Cs2PbMnBr6 in P-3m1; DFT-PBEsol; compression modulus 10 GPa
BiCoK₃MgO₆ in C2; DFT-PBEsol; cell volume per atom 13.5 Å^3/atom
vacancy-ordered double perovskite Br₆Cs₂Ti; DFT-r2SCAN; formation energy -1.89 eV atom⁻¹ [measured: formation enthalpy = -1553 kJ/mol, or -1.788 eV/atom]
SnZnZr₆ in P6̄m2; MS-B86bl; DOS near E_F (about ±0.2 eV) 0.838 states/eV per atom
AlGa₂PSb₂ in I4̄m2; DFT (LDA); direction-averaged hole mass m_h (harmonic mean) 0.093 m_e; Voigt–Reuss–Hill shear modulus 37.62 GPa; E_VRH 94.38 GPa; elastic constant C11 120.4 GPa; elastic constant C12 24.63 GPa
FePt₄Ru₃ in I4/mmm; MACE-MPA-0 (machine-learned potential) (remark: not the ground state); cell volume per atom 14.6 Å^3/atom
AgAlS₂ in P3m1, biaxially strained by -2.4% in the (112̄0) plane, cell otherwise fixed; WC; calculated bandgap 1.68 eV [measured: unstrained AgAlS2 (chalcopyrite, I-42d): band gap = 3.13 eV]
DyO₄W in Cmmm; DFT-HSE06; cell volume per atom 13.1 Å^3/atom
As₂CaMgNa₂ in P4̄m2; DFT-HSE06; calculated bandgap 1.67 eV
Cs₂F₆Hf in P3̄m1; AM05; mean high-frequency relative permittivity 2.298; zero-frequency electronic refractive index (directional average) 1.516; extraordinary minus ordinary refractive index -0.025
MgSc2Pd3 in P4/mmm, +1.2% uniaxial strain along [110]; DFT-PBEsol (remark: doubtful); DOS near E_F (about ±0.2 eV) 0.493 states/eV per atom
Zn3S2Se in P3m1, +1.5% biaxial strain in the (0001) plane; PET-OMAD-S+D3(BJ) (machine-learned potential); lattice thermal conductivity at 300 K, averaged over x, y and z 17.62 W m⁻¹ K⁻¹; lattice thermal conductivity perpendicular to the c axis at 300 K 18.62 W m⁻¹ K⁻¹; κ_L,c(300 K) 15.60 W m⁻¹ K⁻¹; mean κ_lat of the monoisotopic crystal at T = 300 K 18.58 W m⁻¹ K⁻¹
BBrO₃Pb₂ in P321; DFT-r2SCAN; m_e* 0.83 m_e
CaHfF6 in Fm-3m; PET-OMAD-S (machine-learned potential); cell volume per atom 19.0 Å^3/atom
Al2InGa2As5 in Cm, +2.4% biaxial strain in the (010) plane; DFT-HSE06; calculated bandgap 1.08 eV
AlTa in Cmcm; DFT-PBEsol (remark: without LO-TO splitting); maximum zone-center phonon frequency (no LO-TO splitting) 406 cm-1
Mg₂NiSc₂ in I4/mmm, under biaxial strain of -2% in the (001) plane; DFT-PBEsol (remark: doubtful); strain energy E_s 3.535 meV per atom
Pb3GeS4 in R-3m; DFT-PBEsol; Voigt–Reuss–Hill shear modulus 36.00 GPa; E_VRH 90.48 GPa; elastic constant C11 105.4 GPa; elastic constant C12 29.33 GPa; elastic constant C13 48.44 GPa; elastic constant C33 94.97 GPa
ordered W₀.₅Mo₀.₅Rh in I4/mmm; DFT-r2SCAN; unit-cell parameter a 3.864 Å; c 7.797 Å; calculated density 13.85 g/cc; mean NN distance 2.733 Å
Pt₅Tl in Cmmm; DFT (LDA) (remark: doubtful: it includes the strain energy of another functional's geometry); formation energy 0.01 eV atom⁻¹
O₄SiZn₂ in P3̄m1; DFT-PBEsol; calculated bandgap 2.38 eV [measured: O4SiZn2 (willemite, R-3): band gap = 5.4 eV]
L12 TiIr3 in Pm-3m, -1% biaxial strain in the (001) plane; DFT-PBEsol (remark: without LO-TO splitting); maximum zone-center phonon frequency (no LO-TO splitting) 226 cm-1
AlAsB₂P₂ in Imm2; mTASK (remark: doubtful); m_e* 0.32 m_e
KO₂Sc in P6₃/mmc; B1WC; calculated bandgap 5.26 eV
HfZr2S4Se2 in P-3m1; optB88-vdW; m_e* 0.55 m_e
CaLi₂Zn₂ in I4/mmm, cell parameters taken from CaCu₂Zn₂; DFT-r2SCAN; DOS near E_F (about ±0.2 eV) 0.505 states/eV per atom
HgO₆Ra₂Se in Fm3̄m; DFT-r2SCAN; formation energy -1.59 eV atom⁻¹
Au₂BaP₄ in Fddd; DFT-HSE06; unit-cell parameter a 6.399 Å; lattice parameter b 9.111 Å; c 22.49 Å; calculated density 6.638 g/cc; mean NN distance 2.416 Å [measured: a = 6.517, b = 8.867, c = 21.844 Å (293 K, diffraction, on the paper's own axes)]
Ru7Cu in Cmm2; DFT (LDA); DOS near E_F (about ±0.2 eV) 0.979 states/eV per atom
BiNa₂O₆Ta in R3, biaxially strained by +1.6% in the (0001) plane, cell otherwise fixed; DFT-r2SCAN (remark: without LO-TO splitting); maximum zone-center phonon frequency (no LO-TO splitting) 801 cm-1
B5N4As in I-4m2; SevenNet-l3i5 (machine-learned potential) (remark: doubtful: it relaxed to a cell whose proportions differ from the given one's by over 8%); Voigt–Reuss–Hill shear modulus 138.1 GPa; E_VRH 356.6 GPa; elastic constant C11 620.4 GPa; elastic constant C12 109.1 GPa; elastic constant C13 201.9 GPa; elastic constant C33 350.0 GPa
ordered Sc₀.₅Ga₀.₅N in Cm, -2% uniaxial strain parallel to [010]; DFT-PBEsol; minimum optical phonon frequency ω_min at the Γ point (imaginary modes negative) 130.7 cm-1